Computed values

r2SCAN+rVV10 gives La$_3$GeSe$_6$ (space group #36) an energy of formation of -1.76 eV/atom.

r2SCAN+U predicts that CrBiTeO$_6$ (space group #163) has an energy of formation of -1.65 eV/atom.

r2SCAN gives GaAgSiS$_4$ (space group #82) an energy of formation of -0.69 eV/atom.

r2SCAN predicts that CoCN$_2$ (space group #194) has an energy of formation of 0.10 eV/atom.

r2SCAN gives CaBa$_2$O$_3$ (space group #164) an energy of formation of -2.82 eV/atom.

r2SCAN+U predicts that Na$_2$FeSO$_4$F$_3$ (space group #11) has an energy of formation of -2.28 eV/atom.

r2SCAN gives CuYP$_2$ (space group #129) an energy of formation of -0.99 eV/atom.

r2SCAN+U gives YCrB$_2$O$_6$ (space group #148) an energy of formation of -2.99 eV/atom.

r2SCAN predicts that AuInGeS3 (space group Cmcm) has an energy of formation of -0.39 eV/atom.

r2SCAN+rVV10 gives SnTeSe$_4$ (space group #12) an energy of formation of -0.21 eV/atom.

r2SCAN gives Ca$_3$C$_3$Cl$_2$ (space group #63) an energy of formation of -1.25 eV/atom.

r2SCAN+U predicts that Rb2NaVF6 (space group R-3m) has an energy of formation of -3.20 eV/atom.

r2SCAN gives RuSr$_2$BaO$_5$ (space group #71) an energy of formation of -2.48 eV/atom.

r2SCAN gives MgB2C2 (space group Pnnm) an energy of formation of -0.22 eV/atom.

r2SCAN gives Mg3CdO4 (space group Pmn21) an energy of formation of -2.44 eV/atom.

r2SCAN predicts that W$_3$InO$_9$ (space group #183) has an energy of formation of -2.16 eV/atom.

r2SCAN+U predicts that Ru$_2$CoBa$_3$O$_9$ (space group #63) has an energy of formation of -2.18 eV/atom.

r2SCAN gives Ga$_6$La$_4$O$_{15}$ (space group #46) an energy of formation of -2.78 eV/atom.

r2SCAN gives GaAgSeS (space group #9) an energy of formation of -0.58 eV/atom.

r2SCAN predicts that AgS2O7 (space group P-1) has an energy of formation of -1.07 eV/atom.

r2SCAN predicts that Ga$_2$InN$_3$ (space group #36) has an energy of formation of -0.46 eV/atom.

r2SCAN predicts that ε-ZrH$_2$ (space group #139) has an energy of formation of -0.63 eV/atom. In experiments on ZrH2 (I4/mmm), the formation enthalpy is -166.1 kJ/mol, or -0.5738 eV/atom (298 K, solution calorimetry in HF).

r2SCAN+U+rVV10 gives double perovskite Cs2NaFeCl6 (space group Fm-3m) an energy of formation of -1.85 eV/atom.

r2SCAN+U predicts that Ba2CeSbO6 (space group C2/m) has an energy of formation of -2.97 eV/atom.